Simulation summary

compound & symmetry & system & functional & remark & result & measured \\
\hline
BaAg$_2$HfSe$_4$ & No. 23 & (001) face, slab thickness = 12.7 Å & hybrid DFT (HSE06) & - & calculated minimum direct band gap 2.125 eV & - \\
Mg$_6$SSe$_5$ & No. 157 & - & PBEsol+D3(BJ) & - & calculated energy gap 2.77 eV & - \\
Hf$_4$RuZn$_3$ & No. 123 & (110) face, slab thickness = 6.9 Å & hybrid DFT (HSE06) & - & calculated energy gap 0.00 eV & - \\
Ta$_3$Nb$_2$TiC$_6$ & No. 1 & neutral vacancy on the niobium sublattice (site 1 of 2), cell size N$_{atoms}$ = 24 & DFT-PBEsol & doubtful: it relaxed to a cell whose proportions differ from the given one's by over 8% & N(E) within ~0.4 eV of E$_F$ 0.276 states/eV per atom & - \\
Ga3Al3P4As2 & P-4m2 & neutral Cu interstitial, 24-atom cell, from the pure elements & DFT (r2SCAN) & - & formation energy 2.11 eV & - \\
CaLaNiCu & No. 38 & (010) face, slab thickness = 3.9 Å & vdW-DF-cx & doubtful: it includes the strain energy of another functional's geometry & surface energy 1.26 J/m² & - \\
SrBi$_2$O$_6$ & No. 162 & - & DFT (r2SCAN) & - & length of lattice vector a 5.586 Å; lattice parameter c 5.366 Å; density 6.889 g/cm3; mean nearest-neighbour distance 2.168 Å; average distance from Sr to its 6 nearest neighbors 2.565 Å & a = 5.541, c = 5.34 Å (diffraction) \\
NaAu$_3$TiTe$_4$ & No. 215 & selenium substitutional on tellurium, 12.5% Se doping & TASK & - & calculated maximum gap around the Fermi energy 1.150 eV; calculated HOMO-LUMO gap 1.150 eV & - \\